DFT results

We ran r2SCAN on triclinic W<sub>2</sub>Si<sub>10</sub>C<sub>11</sub>N (space group P1, #1) and found that its lattice parameter a is 6.242 Å, its lattice parameter b is 6.276 Å and its lattice constant c is 6.977 Å.

We ran r2SCAN+rVV10 on Ag2TcBr6 (space group R-3) and found that its lattice parameter a is 6.854 Å, its lattice constant c is 17.22 Å, its ρ<sub>calc</sub> is 5.640 g/cm³, its mean NN distance is 2.569 Å and its mean layer spacing is 5.741 Å.

We ran r2SCAN on Sb substituting for Sn in Mg2ScSn (space group P4/mmm) (1 in 8) and found that its lattice parameter a is 4.356 Å, its lattice constant c is 4.562 Å, its average distance from the impurity site to the 12 nearest atoms is 3.148 Å and its volume change per atom is -0.008 %.

We ran r2SCAN on the point defect Rh<sub>Si</sub> in B20 NiSi (1 in every 16 substituted) and found that its lattice parameter a is 4.477 Å, its average distance from the impurity site to the 7 nearest atoms is 2.552 Å and its volume change per atom is 0.832 %.

We ran r2SCAN on orthorhombic GaAlN<sub>2</sub> (space group Pca2<sub>1</sub>, #29) and found that its lattice parameter a is 5.447 Å, its lattice parameter b is 6.291 Å, its lattice constant c is 5.091 Å, its ρ<sub>calc</sub> is 4.749 g/cm³, its mean NN distance is 1.899 Å and its minimum interatomic distance is 1.881 Å.

When anti-K2NiF4-type K<sub>4</sub>OBr<sub>2</sub> is calculated with PBEsol, the lattice parameter a is 5.129 Å, the lattice constant c is 16.39 Å, the ρ<sub>calc</sub> is 2.560 g/cm³, the mean NN distance is 2.763 Å and the average K nearest-neighbor distance is 2.551 Å. When it is measured, a = 5.145, c = 16.527 Å (structure determination).

When C15 ZrCo<sub>2</sub> is calculated with r2SCAN, the lattice parameter a is 6.840 Å. Measurements on it find a = 6.95 Å (C15).

We ran r2SCAN on the point defect Co<sub>Ir</sub> in monoclinic ScIrO<sub>4</sub> (space group P2<sub>1</sub>/c, #14) (1 in every 8 substituted) and found that its lattice parameter a is 7.350 Å, its lattice parameter b is 5.101 Å, its lattice constant c is 7.150 Å, its average distance from the impurity site to the 6 nearest atoms is 1.899 Å and its volume change per atom is -0.994 %.

When monoclinic TiNi<sub>2</sub>ZnAl<sub>4</sub> (space group C2/m, #12) is calculated with PBEsol, the lattice parameter a is 5.523 Å, the lattice parameter b is 5.524 Å and the lattice constant c is 7.572 Å.

We ran r2SCAN on the point defect Hf<sub>Ti</sub> (site 1 of 2) in rhombohedral Ti<sub>4</sub>MoC<sub>5</sub> (space group R-3m, #166) (1 in every 16 substituted) and found that its lattice parameter a is 3.068 Å, its lattice constant c is 37.80 Å, its average distance from the impurity site to the 6 nearest atoms is 2.224 Å and its volume change per atom is 1.206 %.

When tetragonal In<sub>3</sub>S<sub>4</sub> (space group I4<sub>1</sub>/amd, #141) is calculated with r2SCAN, the lattice parameter a is 7.810 Å and the lattice constant c is 11.05 Å.

When Na substituting for Ba in Ba2Nb5O9 (space group P4/mmm) (1 in 4) is calculated with r2SCAN, the lattice parameter a is 4.156 Å, the lattice constant c is 12.23 Å, the average distance from the impurity site to the 12 nearest atoms is 2.914 Å and the volume change per atom is -1.231 %.